Calculated properties

trigonal Ta4Ba5O15 (space group P-3m1, trigonal), (0001) surface, slab: large; the study of adsorption in HSE06 (starting from r²SCAN's structures) (remark: at this coverage); adsorption energy of OH by HSE06: 2.83 eV
LaYO3 (space group R-3); r2SCAN; shear modulus: 49 GPa; Young's modulus: 130 GPa
monoclinic Al23GdSi6O48 (space group Pm, monoclinic); r2SCAN; volume: 9.8 Å³/atom
CaMg9Si10As20 (space group P21); the study of doping limits (r²SCAN, against HSE06's band edges); n-type doping limit below the conduction-band bottom: 0.77 eV; p-type doping limit above the valence-band top: 0.63 eV; lower doping limit: 0.63 eV
triclinic Sb3AsN26 (space group P-1, triclinic); r²SCAN+rVV10; density: 2.99 g/cm³; energy above competing phases: 640 meV/atom; cohesive energy: 3.93 eV/atom
Bi2O3 (space group P1); r2SCAN; volume: 16.9 Å³/atom; vs experiment: Bi2O3 (P-421c): volume 16.88 Å³/atom (diffraction)
tetragonal Ga3NiLa (space group I4mm, tetragonal); r2SCAN; density: 7.21 g/cm³; energy above competing phases: -7 meV/atom; cohesive energy: 4.08 eV/atom; states at Fermi level: 0.46 per eV per atom
tetragonal FeSbO4 (space group P-421m, tetragonal); HSE06; calculated least direct gap: 3.53 eV; density: 6.08 g/cm³; energy above competing phases: -73 meV/atom; vs experiment: FeSbO4 (rutile, P42/mnm): density 6 g/cm³ (powder)
cubic CdCaO2 (space group Fd-3m, cubic); an optimally tuned hybrid (PBE-based, with a spin-orbit correction); calculated excess of the least direct gap over the band gap, by the optimally tuned hybrid: 0.53 eV
monoclinic CsAsO3 (space group P21/c, monoclinic); r²SCAN+rVV10; formation energy: -1.72 eV/atom
MoB2O6 (space group P2/c); r2SCAN; formation energy: -2.28 eV/atom
Zr16Cd5Ga5N8 (space group R3m); r2SCAN; formation energy: -1.12 eV/atom
orthorhombic Au9MgK2 (space group Pmm2, orthorhombic); r2SCAN; calculated band gap: 0.00 eV
tetragonal SrTl2Te2 (space group P4/nmm, tetragonal); optB86b-vdW; volume: 35.1 Å³/atom
cubic Ag3SiO4 (space group P-43n, cubic); r2SCAN (remark: the magnetic order is undecided); net magnetic moment: 0.12 μB/atom
Rh2O3(II)-type Ga2O3; HSE06; calculated least direct gap: 4.46 eV; calculated band gap with spin-orbit coupling: 4.30 eV; vs experiment: Ga2O3 (beta, monoclinic, C2/m): band gap 4.6 eV (powder, 300 K, diffuse reflectance); Ga2O3 (β, monoclinic, C2/m): smallest direct gap 4.76 eV
cubic FrAt (space group Pm-3m, cubic); r²SCAN+rVV10; volume: 52.2 Å³/atom
pyrochlore Ru2Y2O7; r2SCAN; formation energy: -2.46 eV/atom
rhombohedral Hf6Rb2N9 (space group R-3, rhombohedral), (0001) surface; r2SCAN; work function: 1.18 eV
tetragonal Ga4Au3Cs (space group P4/mmm, tetragonal); r²SCAN+rVV10; net magnetic moment: 0.00 μB/atom
Ti5PtB8 (space group Pmmm); r2SCAN; bulk modulus: 250 GPa
tetragonal NbRu2Ge (space group I4/mmm, tetragonal), (213) surface; r2SCAN; work function: 4.38 eV
monoclinic BaSrTe2O6 (space group P21, monoclinic); r²SCAN+rVV10; density: 5.35 g/cm³; energy above competing phases: 13 meV/atom; cohesive energy: 4.76 eV/atom
Y5O4 (space group P63/mmc); r2SCAN; bulk modulus: 78 GPa